Computed values

HSEsol gives Au substituting for Zn in Mg3ZnO4 (P3m1) (1 in 4) a computed widest gap near the Fermi level of 1.692 eV, a computed gap between filled and empty levels of 0.000 eV, a net spin moment of the cell of 1 μB and a largest spin moment on one atom of 0.339 μB.
PBEsol predicts that a (11-20) thin film of Li (t ≈ 8 Å, outermost Li atoms replaced with Y) has a work function of 3.13 eV.
PBE+D3(BJ) predicts that a neutral Cd-on-Zn antisite (site 2 of 4) in ordered Cd0.2Zn0.8Se (Cm) (supercell size: 30 atoms, reference: pure elements) (remark: doubtful: it includes the strain energy of another functional's geometry) has a defect formation energy of 0.35 eV.
r2SCAN predicts that a freestanding sheet of SnPtS4 (P2/m) (2-layer-thick film) has an ionization potential of 6.39 eV.
r2SCAN gives a neutral C vacancy (site 1 of 5) in C5Si (P3m1) (under +0.75% of biaxial strain in the (0001) plane ({111} on the underlying cubic axes), 54-atom cell, Si-rich) (remark: doubtful: it includes the strain energy of another functional's geometry) a defect formation energy of 1.13 eV.
PBEsol gives a Si-for-Ge substitution in beta-Ge3N4 (P6_3/m) (site fraction 1/12) a lattice constant a of 8.051 Å, a lattice constant c of 3.083 Å, a mean distance from the doped site to its 4 nearest neighbours of 1.756 Å and a change in volume per atom of -1.446 %.
r²SCAN+rVV10 gives the (11-20) surface of SnGeSi (P3m1) (6.2 Å film, hydrogen-capped) an electron affinity of 3.21 eV.
PBE+rVV10L gives a freestanding sheet of ZrSnS2Se2 (P2/m) (2-layer-thick film) a work function of 6.12 eV.
PBE gives the InN(110) surface (F-43m) (slab thickness = 8.9 Å) an ionization potential of 5.19 eV.
LDA predicts that the (001) surface of SnF2 (P41212) (10.6 Å film) has an ionization potential of 5.66 eV.
PBE predicts that the (010) surface of Li4GeSiS6 (Cm) (11.8 Å film) has an electron affinity of 3.57 eV.
PBEsol predicts that the CuPt-ordered GaP0.5As0.5(11-20) surface (slab thickness = 3.9 Å) has an electron affinity of 3.76 eV.
r2SCAN gives the ordered AlP0.5As0.5(11-20) surface (R3m) (slab thickness = 15.8 Å) an ionization potential of 5.76 eV.
LDA (VWN) gives Ca4SnPbO8 (P2/m) (remark: doubtful) a hole mass (harmonic mean over directions) of 2.482 m_e.
HSE06@PBE predicts that the Ga3As2Sb(100) surface (C2) (slab thickness = 18.5 Å) has an electron affinity of 3.83 eV.
revPBE+D3(BJ) predicts that Se (C2) has a shear modulus (Hill average) of 26.24 GPa, a Young's modulus (Hill average) of 62.95 GPa and a Poisson's ratio (Hill average) of 0.200. Experimentally, Se (P3121) has a shear modulus of 9 GPa. Experimentally, Se (amorphous) has a Young's modulus of 10.3 GPa (293 K) and a Poisson's ratio of 0.327 (derived from measured elastic constants).
PBE gives a neutral Se vacancy defect (next to 2 Bi and 4 Sc) in a sheet of BiSc3Se2Te3S (periodic cell with 20 atoms) a height between the outermost atoms of 6.697 Å, a mean outward shift of the defect site's first shell of neighbours of -0.004 Å and a largest shift of a host atom of 0.415 Å.
PET-OMat-S (machine-learned potential) predicts that TiPdSi2 (Pmn2_1) (remark: without LO-TO splitting) has a top optical phonon of 373 cm⁻¹.
PBEsol predicts that In3AlP3As (P3m1) has a computed widest gap near the Fermi level of 0.572 eV and a computed gap between filled and empty levels of 0.572 eV.
PBE predicts that YC2 (Immm) ((100) biaxial strain, ε_∥ = +1%) has a lattice constant a of 3.656 Å, a lattice constant b of 3.714 Å and a lattice constant c of 6.253 Å.
HSE06 gives ordered Si0.875Ge0.125 (P-43m) a computed band gap of 0.99 eV.
PBEsol gives HfZr2Si3N8 (Pm) an energy of formation of -1.12 eV per atom.
LDA gives a freestanding sheet of 2H-MoTe2 (1L) an ionization potential of 5.10 eV. Experimentally, MoTe2 (P63/mmc) has an ionisation energy of 4.9 eV ((0001) face, photoemission).
HSE06 gives MoW2Se3Te3 (Cm) (remark: doubtful: it includes the strain energy of another functional's geometry) an energy of mixing from MoSeTe and WSeTe in the R3m structure of -2.136 meV/atom.
vdW-DF-cx gives ZnCl2 (P42/nmc) a volume of 24.5 Å³ per atom. In the lab, ZnCl2 (P21/c) shows a volume of 25.33 Å³/atom (diffraction).
PBEsol predicts that a (10-10) thin film of Ta2NbN3 (thickness ≈ 9 Å, indices referred to the ordered cell, P substituted for the outermost N) has a work function of 4.96 eV.
LDA gives the (11-20) surface of HfZr2S6 (P-3m1) (7.0 Å film) an ionization potential of 5.66 eV.
PBEsol predicts that TiCoGe (P-62m) has a volume of 13.3 Å³ per atom.
PBE+D3(BJ) gives the ordered Ge0.5Si0.5O2(100) surface (Pmn2_1) (slab thickness = 8.3 Å) a computed band gap of 1.07 eV.
LAK predicts that Ge3Si2C (Cm) has a density of states within about 0.4 eV of the Fermi level of 0.082 states/eV per atom.
PBE gives the (001) face of galena (PbS) (slab thickness = 5.9 Å) an ionization potential of 4.26 eV. In the lab, PbS (Fm-3m) shows an ionisation energy of 5 eV (photoemission threshold).
PBE+D3(BJ) gives a sheet of 3R-WS2 (R3m) (2 layers) a cleavage energy of 0.58 J/m².